r²SCAN run on rutile MoO2 [P42/mnm] (remark: doubtful: differences from other cells or methods may come from unequal k-meshes, smearings or other settings) finished: largest local magnetic moment (spin contribution) = 1.364 μB
PBEsol0 run on Cs2MoOF5 [I4mm], under biaxial strain of -2.4% in the (001) plane finished: largest local magnetic moment (spin contribution) = 0.524 μB, strain energy E_s = 1.826 meV per atom, average in-plane stress (tensile positive) = -0.601 GPa
BLYP+U run on Na2V2Br5Cl [Amm2] (remark: not the ground state) finished: largest local magnetic moment (spin contribution) = 2.708 μB
BLYP run on Sr2CoZnO2Se2 [P3m1], -1% uniaxial strain along [11-20] (remark: not the ground state) finished: largest local magnetic moment (spin contribution) = 2.430 μB
MS-PBEl run on nickel tin fluoride NiSnF6 [R-3] finished: largest local magnetic moment (spin contribution) = 1.785 μB
r²SCAN run on Sr2MnSO6 [Fm-3m] (remark: not the ground state) finished: largest local magnetic moment (spin contribution) = 4.303 μB
AM05+SOC run on Li3CoO4 [Cmmm] (remark: not the ground state) finished: largest local magnetic moment (spin contribution) = 1.121 μB, maximum absolute local orbital moment = 0.028 μB
GGA-PBEsol run on nickel zirconium fluoride NiZrF6 [Fm-3m] finished: largest local magnetic moment (spin contribution) = 1.713 μB
PBEsol+SOC run on FrRuCl4F2 [P-1] (remark: not the ground state) finished: largest local magnetic moment (spin contribution) = 1.885 μB, maximum absolute local orbital moment = 0.007 μB
HSE run on BaTiMnSb2O [Pmmm] (remark: doubtful: the cells may be in different spin or electronic states, so their differences needn't come from the stated change) finished: largest local magnetic moment (spin contribution) = 4.190 μB
B3PW91 run on cuprous chromite (CuCrO2) [Cmcm], uniaxially strained by -3% along [100] finished: largest local magnetic moment (spin contribution) = 2.807 μB [experiment: unstrained CuCrO2 (R-3m): ordered moment = 2.8 μB (single crystal, for Cr, 5 K, neutron diffraction)]
r²SCAN run on CaCrBr5Cl [P1] finished: largest local magnetic moment (spin contribution) = 2.765 μB